Computed values

| Crystal | Symmetry | experiment | Functional | Result |
|---|---|---|---|---|
| RuO2 | P4_2/mnm | - | PET-OMAD-S (machine-learned potential) | C44 103.2 GPa; ν_H 0.344 |
| Os2Al3 | I4/mmm | - | DFT-LDA | calculated band gap 0.00 eV |
| HfPdPb | F-43m | - | PET-OMAD-S (machine-learned potential) | longitudinal wave velocity of the polycrystalline aggregate 3.684 km/s; transverse elastic wave velocity in the polycrystal 1.886 km/s; Debye temperature from elastic wave velocities 226.2 K |
| rock-salt InP | - | InP (F-43m): volume = 25.41 Å³/atom (diffraction) | r²SCAN | cell volume per atom 20.7 A^3/atom |